First-principles data

crystal & symmetry & theory & remark & top optical phonon [cm-1] & experiment \\
\hline
monoclinic Li6PS5I & Cc, No. 9 & DFT-r2SCAN & without LO-TO splitting & 578 & - \\
orthorhombic BaNd2CoO5 (barium neodymium cobalt oxide) & Immm, No. 71 & r2SCAN+U & has imaginary modes; without LO-TO splitting & 710 & - \\
hexagonal Ce2O3 & - & r2SCAN+U & without LO-TO splitting & 434 & highest zone-centre phonon = 409 cm⁻¹ (powder, Raman spectroscopy) \\
orthorhombic La4Bi2S9 (lanthanum bismuth sulfide) & Pnma, No. 62 & r2SCAN+rVV10 & without LO-TO splitting & 324 & - \\
Sr3V2O8 & R-3m & DFT-r2SCAN & has imaginary modes; without LO-TO splitting & 900 & - \\
ZnSc2S4 thiospinel & - & DFT-r2SCAN & without LO-TO splitting & 379 & - \\
Gd2(C3H2O6)3·6H2O & R32 & r2SCAN+rVV10 & without LO-TO splitting & 3594 & - \\
triclinic ZnInAlTeSe3 & P1, No. 1 & r2SCAN+rVV10 & without LO-TO splitting & 357 & - \\
triclinic NaCu(IO3)3 & P-1, No. 2 & DFT-r2SCAN & without LO-TO splitting & 826 & - \\
monoclinic Zn3(AsO4)2·8H2O & C2/m, No. 12 & r2SCAN+rVV10 & without LO-TO splitting & 3493 & - \\
tetragonal ordered Mg0.5Hg0.5Te & I-42d, No. 122 & r2SCAN+rVV10 & without LO-TO splitting & 261 & - \\
orthorhombic GdFeO3 & - & r2SCAN+U & without LO-TO splitting & 649 & highest zone-centre phonon = 640.5 cm⁻¹ (powder, 80 K, Raman) \\
trigonal PtSeS & P3m1, No. 156 & r2SCAN+rVV10 & without LO-TO splitting & 317 & - \\
tetragonal Hg4TeSeS2 & I-42m, No. 121 & r2SCAN+rVV10 & has imaginary modes; without LO-TO splitting & 255 & - \\
trigonal Rb3NaW2O8 (rubidium sodium tungsten oxide) & P-3m1, No. 164 & DFT-r2SCAN & without LO-TO splitting & 949 & - \\
rhombohedral Sr3NiIrO6 (strontium nickel iridium oxide) & R-3c, No. 167 & PBEsol+U & without LO-TO splitting & 645 & - \\
CuAl3Se5 & P1 & DFT-r2SCAN & without LO-TO splitting & 406 & - \\
monoclinic CaLa2RuO6 (calcium lanthanum ruthenium oxide) & P2_1/c, No. 14 & DFT-r2SCAN & without LO-TO splitting & 655 & - \\
trigonal W3MoSe6S2 & P3m1, No. 156 & r2SCAN+rVV10 & without LO-TO splitting & 423 & - \\
monoclinic NiSbBO5 & C2/c, No. 15 & r2SCAN+U & has imaginary modes; without LO-TO splitting & 952 & - \\
orthorhombic HoIrGe2 (holmium iridium germanide) & Immm, No. 71 & DFT-r2SCAN & without LO-TO splitting & 269 & - \\
monoclinic Ag2V2O7 (silver vanadium oxide) & C2/m, No. 12 & DFT-r2SCAN & without LO-TO splitting & 926 & - \\
Sr3SbAs & Pmmn & r2SCAN+rVV10 & has imaginary modes; without LO-TO splitting & 170 & - \\
triclinic PdAuF5 (palladium gold fluoride) & P-1, No. 2 & DFT-r2SCAN & without LO-TO splitting & 569 & - \\
triclinic Cu3Mo2O8(OH)2 & P-1, No. 2 & DFT-r2SCAN & without LO-TO splitting & 3602 & - \\
cubic LiEu2(CN2)Br3 & Fd-3m, No. 227 & DFT-r2SCAN & without LO-TO splitting & 2125 & - \\
G-phase MnAl12 & - & DFT-r2SCAN & without LO-TO splitting & 364 & - \\
orthorhombic KInBr4 (potassium indium bromide) & Pnna, No. 52 & r2SCAN+rVV10 & without LO-TO splitting & 247 & - \\
TiN (titanium nitride) & - & DFT-r2SCAN & without LO-TO splitting & 522 & - \\
monoclinic C4H4MnN8O2 & P2_1/c, No. 14 & r2SCAN+rVV10 & without LO-TO splitting & 3246 & - \\
monoclinic ZnNiAlO4 (zinc nickel aluminum oxide) & C2/c, No. 15 & r2SCAN+U & without LO-TO splitting & 726 & - \\
Nb2NiSe2S4 & C2/m & r2SCAN+rVV10 & without LO-TO splitting & 402 & - \\